{"formula": "Lu3InAl4O12", "sg": "R3", "xc": "r2SCAN", "calculated energy band gap [eV]": 3.90}
{"formula": "ScZnAlO4", "sg": "R3m", "case": "(11-20) surface plane, 8.0 Å film", "xc": "PBE", "calculated energy band gap [eV]": 3.25}
{"formula": "orthorhombic SrSnO3", "sg": "Pnma", "case": "(001) surface, 8.7 Å film", "xc": "CHGNet 0.3.0 (machine-learned potential)", "surface energy per unit area [J m-2]": 0.89}
{"formula": "brucite (H2MgO2)", "measured": "volume = 8.20 Å³/atom (diffraction)", "xc": "PBE+D3(BJ)", "volume [A^3/atom]": 7.9}
{"formula": "MgCd2Zn3O6", "sg": "P31m", "case": "(10-10) surface plane, 10.2 Å film", "xc": "r²SCAN+D4", "remark": "doubtful: it includes the strain energy of another functional's geometry", "surface energy per unit area [J m-2]": 1.08}
{"formula": "Hf2Zr4Ni3Pt3Ge6", "sg": "P-4m2", "xc": "PBEsol", "conduction-band effective mass [m_0]": 0.60}
{"formula": "BaSeS3", "sg": "P21/m", "xc": "PBEsol", "lowest zone-center optical phonon frequency (negative if imaginary) [cm⁻¹]": 10.13}
{"formula": "In2HfSiO7", "sg": "Cm", "xc": "vdW-DF2", "alloy formation enthalpy from the C2/m parent compounds In2Hf2O7 and In2Si2O7 [meV per atom]": 0.132}
{"formula": "phenacite-type Ge3N4", "case": "Va_{Ge} (q = 0) center, 28-atom cell", "xc": "r2SCAN", "total magnetization of the cell [μB]": 4, "maximum spin magnetic moment on a single atom [μB]": 0.712}
{"formula": "Nb2MoSi6", "sg": "C222", "xc": "r2SCAN", "DOS near EF (about ±0.4 eV) [states/eV per atom]": 0.293}
{"formula": "ordered In0.25Ga0.75P0.75As0.25", "sg": "P1", "xc": "mBJ", "calculated largest eigenvalue gap in the neighborhood of the Fermi level [eV]": 1.941, "calculated E_LUMO − E_HOMO [eV]": 1.941}
{"formula": "Mn2As", "sg": "P4/nmm", "case": "(100) surface, 3.6 Å film", "xc": "PBEsol", "total magnetic moment per atom [μ_B/atom]": 2.12}
{"formula": "Y4P3S", "sg": "Pm-3m", "xc": "LDA", "formation energy per atom [eV atom⁻¹]": -1.93}
{"formula": "B20 RhSi", "case": "(001) surface plane, 9.4 Å film", "xc": "HSE06", "vacuum work function [eV]": 4.70}
{"formula": "PdCd3", "sg": "Pm-3m", "case": "Co substituting for Pd, 1 in 8", "xc": "PBEsol", "lattice constant a [angstrom]": 4.159, "mean distance between the dopant and its 12 nearest neighbours [angstrom]": 2.905, "ΔV/V (per-atom volumes) [%]": -0.618}
{"formula": "CdHg4ZnSe6", "sg": "Cm", "case": "(010) surface plane, 12.8 Å film", "xc": "r2SCAN", "remark": "doubtful: it includes the strain energy of another functional's geometry", "surface energy per unit area [J m-2]": 0.19}
{"formula": "ordered CdTe0.5Se0.5", "sg": "P-4m2", "xc": "PBE", "mass density [g/cm3]": 5.438, "mean nearest-neighbour (NN) spacing [angstrom]": 2.746, "mean nearest-neighbour (NN) distance of tellurium for a coordination number of 4 [angstrom]": 2.840, "mean nearest-neighbour (NN) distance of selenium for a coordination number of 4 [angstrom]": 2.715}
{"formula": "NaBeAs", "sg": "P63/mmc", "case": "(11-20) surface, 9.6 Å film", "xc": "SCAN", "electron affinity χ [eV]": 2.84}
{"formula": "PbSe", "sg": "I4/mmm", "case": "under +1% of biaxial strain in the (001) plane", "measured": "unstrained PbSe (Fm-3m): band gap = 0.28 eV (300 K, direct)", "xc": "LDA", "calculated largest eigenvalue gap in the neighborhood of the Fermi level [eV]": 0.251, "calculated E_LUMO − E_HOMO [eV]": 0.251}
{"formula": "Pd4Au3Ag2In3", "sg": "Imm2", "case": "(010) surface plane, 18.9 Å film", "xc": "MACE-MPA-0 (machine-learned potential)", "surface energy per unit area [J m-2]": 0.96}
{"formula": "ordered Ga0.5Al0.5N", "sg": "Cm", "case": "Va_{N} (q = 0) center (site 4 of 6), 36-atom cell, from the pure elements", "xc": "PBEsol", "E_f [eV]": 5.95}
{"formula": "K2PtSi2", "sg": "P-3m1", "xc": "r2SCAN", "formation energy per atom [eV atom⁻¹]": -0.07}
{"formula": "Sc2Se2Te", "sg": "R-3m", "xc": "optB86b-vdW", "remark": "doubtful: it includes the strain energy of another functional's geometry", "formation energy per atom [eV atom⁻¹]": -1.51}
{"formula": "half-Heusler TiPtGe", "sg": "F-43m", "case": "(110) surface plane, 8.4 Å film", "xc": "PBEsol", "surface energy per unit area [J m-2]": 2.15}
{"formula": "LaCo2Ge", "sg": "R-3m", "case": "(11-20) surface plane, 6.1 Å film", "xc": "vdW-DF", "remark": "doubtful: it includes the strain energy of another functional's geometry", "surface energy per unit area [J m-2]": 1.29}
{"formula": "Si3C5", "case": "sheet", "xc": "PBEsol", "electron affinity χ [eV]": 3.62}
{"formula": "LaYAl2O6", "sg": "R32", "xc": "PBEsol", "conduction-band effective mass [m_0]": 1.25}
{"formula": "ordered Cd0.5Zn0.5S0.5Se0.5", "sg": "P3m1", "case": "(11-20) surface plane, 8.1 Å film", "xc": "LAK", "remark": "doubtful: it includes the strain energy of another functional's geometry", "surface energy per unit area [J m-2]": 0.42}
{"formula": "TiCrSe2", "sg": "P-3m1", "xc": "LDA", "remark": "doubtful: it includes the strain energy of another functional's geometry", "formation energy per atom [eV atom⁻¹]": -0.66}
{"formula": "MnS", "sg": "I-4m2", "case": "S_{i} (q = 0) center, 32-atom cell", "xc": "r²SCAN+rVV10", "total magnetization of the cell [μB]": 0.000, "maximum spin magnetic moment on a single atom [μB]": 4.184}
{"formula": "Co", "sg": "Fm-3m", "case": "(110) surface plane, 3.7 Å film", "xc": "PBE", "total magnetic moment per atom [μ_B/atom]": 1.80}
{"formula": "YCo4B", "sg": "P6/mmm", "measured": "ordered moment = 0.6 μB (powder, for Co, neutron diffraction)", "xc": "PBEsol", "DOS near EF (about ±0.4 eV) [states/eV per atom]": 1.135, "spin polarization near the Fermi level [%]": -52.90, "maximum spin magnetic moment on a single atom [μB]": 1.565}